DFT results

At the PBEsol level, ScFe6Ge4 (R-3m) (spins parallel) shows a lattice parameter a of 4.957 angstrom, a cell parameter along the c axis of 19.58 angstrom, a density ρ of 8.017 g/cm^3 and an average nearest-neighbor distance ⟨d_NN⟩ of 2.443 angstrom. Experiment gives ScFe6Ge4 (R-3m) a = 5.071 Å (295 K, powder X-ray diffraction).

According to PET-OMat-S (machine-learned potential), HfTiAg3 (P4mm) has a ΔH_f of -0.03 eV per atom.

At the LDA (VWN) level, CdNb2O6 (cadmium metaniobate) (#12) shows a calculated E_g (direct) of 3.333 eV.

According to HISS, C12H12N2Te2 (P-1) has a calculated E_g (direct) of 2.411 eV.